DFT results

formula, space group, case, functional, remark, result, expt.
Cs₂RbLaF₆, Fm3̄m, -, DFT-PBEsol, -, theoretical band-gap energy 5.7 eV, -
GaSnBi, I4mm, (100) plane strained biaxially by +0.5%, mBEEF, -, theoretical band-gap energy 0.0 eV, -
AgGaS2, R-3m, -, SCAN0, -, theoretical band-gap energy 2.7 eV, "AgGaS2 (I-42d): band gap = 2.7 eV (77 K, photoluminescence excitation)"
BeHg2ZnTe4, P-4m2, -, hybrid DFT (HSE06), -, formation energy per atom -0.4 eV atom⁻¹, -
AlGaS₂Se, Cmc2₁, (010) plane strained biaxially by -0.8%, vdW-DF-cx, -, orientationally averaged effective hole mass (harmonic average) 0.960 m_0, -
Zr₂I₅Br, Amm2, -, rVV10, without LO-TO splitting, ω_max(Γ) 204 1/cm, -
Fe₆SiGe, P4/mmm, FM state, rMGGAC, -, net spin moment 1.7 Bohr magnetons per atom, -
SrSnO3, Imma, -, DFT (r2SCAN), -, theoretical band-gap energy 2.5 eV, SrSnO3 (Pnma): band gap = 3.93 eV
TaTe2, P63/mmc, -, SevenNet-l3i5 (machine-learned potential), doubtful: it includes the strain energy of another functional's geometry, formation energy per atom -0.4 eV atom⁻¹, -
MgHgCdSe₃, P3m1, fixed MgHgCdS₃ cell, DFT-PBEsol, -, average electron effective mass 0.06 m_0, -
ZnSnO₂, Imma, -, HSE06+D3, -, V/N 17 Å³/atom, -
W₃Pt, Pm3̄n, -, MACE-MPA-0 (machine-learned potential), -, V/N 16 Å³/atom, -
PbZn₆S₇, R3m, -, hybrid DFT (HSE06), -, theoretical band-gap energy 1.2 eV, -
Ti₄CoCu, P4/mmm, (110) plane strained biaxially by +0.5%, PBEsol+DMFT, -, largest screened d-shell local moment in the paramagnetic phase 0.306 μ_B; highest instantaneous on-site magnetic moment of the d electrons 1.676 μ_B; quasiparticle mass renormalisation 1.330, -
LiScPdNi, F-43m, -, PET-OMat-S (machine-learned potential), -, C11 83.21 GPa; C12 96.20 GPa; C44 37.32 GPa, -
C3NH5Br, -, sheet, mBEEF, doubtful, average electron effective mass 8.35 m_0, -
Cr₂AlN, P6₃/mmc, -, DFT-PBEsol, -, minimum optical phonon frequency ω_min at the Γ point (imaginary modes negative) 77.43 1/cm, -
LiRuO3, R-3, -, r2SCAN+rVV10, doubtful: it includes the strain energy of another functional's geometry, formation energy per atom -1.4 eV atom⁻¹, -
Al2Ge2O7, C2/c, -, PBEsol+D3, doubtful: it includes the strain energy of another functional's geometry, formation energy per atom -2.3 eV atom⁻¹, -
CsLaCdSe₃, Cmcm, -, PET-MAD-S 1.6+D3(BJ) (machine-learned potential), -, shear modulus (VRH average) 14.00 GPa; modulus of elasticity (Hill average) 34.81 GPa; VRH Poisson's ratio 0.243; v_L (polycrystal) 2.828 km/s; polycrystalline shear wave velocity 1.647 km/s; Debye characteristic temperature from elastic data 169.1 K, -
InSeCl₇, P1, -, PET-MAD-S 1.6+D3(BJ) (machine-learned potential), -, formation energy per atom -0.9 eV atom⁻¹, -
Sc₆S₂OSe₆, Imm2, "under biaxial strain of -3.6% in the (001) plane, other dimensions fixed", DFT (r2SCAN), -, energy relative to the unstrained structure 12.00 meV per atom; average in-plane stress (σ_xx + σ_yy)/2 (tensile > 0) -1.817 GPa, -
C₂H₆N₄Se₂, P2₁/c, pressure: 1.5 GPa, r2SCAN+D3(BJ)-ATM, -, V/N 11 Å³/atom, -
NaAg₂AlF₆, Fm3̄m, pressure: 6 GPa, DFT-PBEsol, doubtful: two programs disagree under PBEsol, orientationally averaged effective hole mass (harmonic average) 3.038 m_0, -